First-principles data

Task: estimate the DFT (PBEsol) result for corundum-type In2O3 (space group R-3c).
Answer: unit-cell edge length a 5.502 Å, c-axis lattice parameter 14.50 Å, ρ$_{calc}$ 7.279 g/cm³ and nearest-neighbor distance averaged over all atoms 2.125 Å
In experiments on it, a = 5.487, c = 14.51 Å (α, corundum) and the density is 7.3115 g/cm³ (α, corundum).

Task: estimate the DFT (PBEsol) result for CoFeNi$_{2}$ (space group No. 160) (at 3 GPa).
Answer: unit-cell edge length a 3.920 Å, c-axis lattice parameter 19.15 Å, ρ$_{calc}$ 9.076 g/cm³, nearest-neighbor distance averaged over all atoms 2.352 Å, shortest center-to-vertex distance in the Co coordination polyhedron 2.295 Å and longest center-to-vertex distance in the Co coordination polyhedron 2.790 Å

Q: What does rev-vdW-DF2 give for O$_{2}$SnZn (space group No. 99)?
A: The unit-cell edge length a is 3.888 Å, the c-axis lattice parameter is 17.12 Å, the ρ$_{calc}$ is 5.546 g/cm³ and the nearest-neighbor distance averaged over all atoms is 2.076 Å.

Task: estimate the PBE+D3(BJ) result for In4Se3S (space group P3m1).
Answer: unit-cell edge length a 3.997 Å, c-axis lattice parameter 16.48 Å, ρ$_{calc}$ 5.303 g/cm³ and nearest-neighbor distance averaged over all atoms 2.630 Å

Q: What does r2SCAN meta-GGA give for N$_{2}$RuZr (space group No. 156) (at 10 GPa)?
A: The unit-cell edge length a is 3.065 Å, the c-axis lattice parameter is 10.93 Å, the ρ$_{calc}$ is 8.228 g/cm³, the nearest-neighbor distance averaged over all atoms is 2.096 Å and the mean bond length between the Zr site and its 6 nearest neighbours is 2.278 Å.

Task: estimate the DFT (PBEsol) result for AsIn$_{2}$Sb (space group No. 8) (chemically ordered, Cm).
Answer: unit-cell edge length a 7.713 Å, cell length b 13.39 Å, c-axis lattice parameter 7.708 Å, ρ$_{calc}$ 5.650 g/cm³, nearest-neighbor distance averaged over all atoms 2.685 Å and conventional unit cell angle β 109.2 deg

Task: estimate the PBE+D3(BJ) result for WMoS2Se2 (space group P-6m2) (-0.75% uniaxial strain along [1-100]).
Answer: unit-cell edge length a 3.194 Å, c-axis lattice parameter 12.47 Å, ρ$_{calc}$ 7.529 g/cm³, nearest-neighbor distance averaged over all atoms 2.461 Å, shortest center-to-vertex distance in the Mo coordination polyhedron 2.509 Å and longest center-to-vertex distance in the Mo coordination polyhedron 2.514 Å

Task: estimate the DFT (PBEsol) result for C$_{2}$GeMn$_{6}$Sn (space group No. 123).
Answer: unit-cell edge length a 3.793 Å, c-axis lattice parameter 7.588 Å, ρ$_{calc}$ 8.289 g/cm³, nearest-neighbor distance averaged over all atoms 2.048 Å, shortest center-to-vertex distance in the Mn coordination polyhedron 1.895 Å and longest center-to-vertex distance in the Mn coordination polyhedron 1.899 Å

Q: What does DFT (PBE) give for InLiSeTe (space group No. 24) (+0.75% (001) biaxial strain)?
A: The unit-cell edge length a is 6.234 Å, the cell length b is 6.426 Å, the c-axis lattice parameter is 12.19 Å, the ρ$_{calc}$ is 4.464 g/cm³, the nearest-neighbor distance averaged over all atoms is 2.662 Å and the shortest center-to-vertex distance in the Li coordination polyhedron is 2.605 Å.

Task: estimate the DFT (PBE) result for O$_{5}$TiW (space group No. 31) (-0.5% (001) biaxial strain).
Answer: unit-cell edge length a 3.783 Å, cell length b 3.920 Å, c-axis lattice parameter 12.71 Å, ρ$_{calc}$ 5.494 g/cm³, nearest-neighbor distance averaged over all atoms 1.806 Å and shortest center-to-vertex distance in the W coordination polyhedron 1.760 Å

Q: What does DFT (PBEsol) give for BrCsF (space group No. 139) (-0.75% (001) biaxial strain)?
A: The unit-cell edge length a is 4.247 Å, the c-axis lattice parameter is 19.67 Å, the ρ$_{calc}$ is 4.341 g/cm³, the nearest-neighbor distance averaged over all atoms is 2.575 Å, the shortest center-to-vertex distance in the F coordination polyhedron is 2.425 Å and the longest center-to-vertex distance in the F coordination polyhedron is 2.425 Å.

Task: estimate the rev-vdW-DF2 result for Sn2OF2 (space group C2/m).
Answer: unit-cell edge length a 9.210 Å, cell length b 7.906 Å, c-axis lattice parameter 5.180 Å, ρ$_{calc}$ 5.183 g/cm³, nearest-neighbor distance averaged over all atoms 2.136 Å and conventional unit cell angle β 98.06 deg
When it is measured, a = 9.296, b = 8.076, c = 5.074 Å (diffraction structure determination, on the paper's own axes) and the density is 5.11 g/cm³ (single crystal, measured density).

Q: What does DFT (PBE) give for FeMnSe$_{2}$ (space group No. 164) (uniaxial [0001] strain of -2.4%)?
A: The unit-cell edge length a is 3.835 Å, the c-axis lattice parameter is 5.168 Å, the ρ$_{calc}$ is 6.778 g/cm³, the nearest-neighbor distance averaged over all atoms is 2.511 Å, the shortest center-to-vertex distance in the Mn coordination polyhedron is 2.584 Å and the longest center-to-vertex distance in the Mn coordination polyhedron is 2.649 Å.

Q: What does DFT (PBEsol) give for IrNb$_{2}$Si$_{4}$Zr (space group No. 6)?
A: The unit-cell edge length a is 5.052 Å, the cell length b is 3.830 Å, the c-axis lattice parameter is 6.311 Å, the ρ$_{calc}$ is 7.926 g/cm³, the nearest-neighbor distance averaged over all atoms is 2.515 Å and the conventional unit cell angle β is 93.86 deg.

Q: What does DFT (PBEsol) give for Al$_{2}$CuRu (space group No. 65) (-0.5% (100) biaxial strain)?
A: The unit-cell edge length a is 5.754 Å, the cell length b is 23.92 Å, the c-axis lattice parameter is 3.022 Å, the ρ$_{calc}$ is 6.982 g/cm³, the nearest-neighbor distance averaged over all atoms is 2.549 Å and the shortest center-to-vertex distance in the Ru coordination polyhedron is 2.531 Å.

Task: estimate the rev-vdW-DF2 result for NbWS2Se2 (space group P3m1).
Answer: unit-cell edge length a 3.309 Å, c-axis lattice parameter 12.58 Å, ρ$_{calc}$ 6.944 g/cm³ and nearest-neighbor distance averaged over all atoms 2.490 Å

Task: estimate the DFT (PBEsol) result for an atomically thin sheet of Br$_{2}$CoO$_{2}$Ti (uniaxially strained in-plane by +1%, normal to a shortest lattice vector).
Answer: unit-cell edge length a 3.391 Å, cell length b 3.804 Å, nearest-neighbor distance averaged over all atoms 2.135 Å, distance between the outermost atomic planes 5.379 Å, shortest center-to-vertex distance in the Br coordination polyhedron 2.379 Å and longest center-to-vertex distance in the Br coordination polyhedron 2.597 Å

Task: estimate the DFT (PBE) result for Ag$_{3}$V (space group No. 221) (uniaxial [111] strain of +0.5%).
Answer: unit-cell edge length a 4.137 Å, ρ$_{calc}$ 8.782 g/cm³, nearest-neighbor distance averaged over all atoms 2.919 Å, shortest center-to-vertex distance in the Ag coordination polyhedron 2.919 Å, longest center-to-vertex distance in the Ag coordination polyhedron 2.932 Å and mean transverse strain ε$_{trans}$ -0.143 %

Task: estimate the DFT (PBE) result for Hf$_{2}$N$_{4}$TiZr (space group No. 8).
Answer: unit-cell edge length a 10.53 Å, cell length b 3.181 Å, c-axis lattice parameter 5.517 Å, ρ$_{calc}$ 10.08 g/cm³, nearest-neighbor distance averaged over all atoms 2.223 Å and conventional unit cell angle β 99.99 deg

Task: estimate the DFT (PBEsol) result for AlGaO$_{6}$Sc$_{2}$ (space group No. 146) (at 5 GPa).
Answer: unit-cell edge length a 5.092 Å, c-axis lattice parameter 13.28 Å, ρ$_{calc}$ 4.721 g/cm³, nearest-neighbor distance averaged over all atoms 1.923 Å, shortest center-to-vertex distance in the Al coordination polyhedron 1.866 Å and longest center-to-vertex distance in the Al coordination polyhedron 1.958 Å

Task: estimate the DFT (PBEsol) result for Al$_{5}$Nb$_{3}$ (space group No. 47).
Answer: unit-cell edge length a 3.836 Å, cell length b 4.022 Å, c-axis lattice parameter 8.312 Å, ρ$_{calc}$ 5.356 g/cm³, nearest-neighbor distance averaged over all atoms 2.747 Å and shortest center-to-vertex distance in the Al coordination polyhedron 2.700 Å

Task: estimate the DFT (PBE) result for Hg$_{2}$SSe (space group No. 156) (-1% (0001) biaxial strain).
Answer: unit-cell edge length a 4.293 Å, c-axis lattice parameter 7.162 Å, ρ$_{calc}$ 7.441 g/cm³, nearest-neighbor distance averaged over all atoms 2.620 Å, shortest center-to-vertex distance in the Se coordination polyhedron 2.681 Å and longest center-to-vertex distance in the Se coordination polyhedron 2.713 Å

Q: What does DFT (PBEsol) give for Hf$_{3}$S$_{8}$Ti (space group No. 121) (at 9 GPa)?
A: The unit-cell edge length a is 5.956 Å, the c-axis lattice parameter is 12.27 Å, the ρ$_{calc}$ is 6.409 g/cm³, the nearest-neighbor distance averaged over all atoms is 2.391 Å, the shortest center-to-vertex distance in the Hf coordination polyhedron is 2.448 Å and the longest center-to-vertex distance in the Hf coordination polyhedron is 2.585 Å.

Q: What does DFT (PBE) give for NbTaW$_{2}$ (space group No. 12) (ordered, space group C2/m, 44% unlike pairs)?
A: The unit-cell edge length a is 5.606 Å, the cell length b is 9.151 Å, the c-axis lattice parameter is 2.806 Å, the ρ$_{calc}$ is 15.71 g/cm³ and the nearest-neighbor distance averaged over all atoms is 2.801 Å.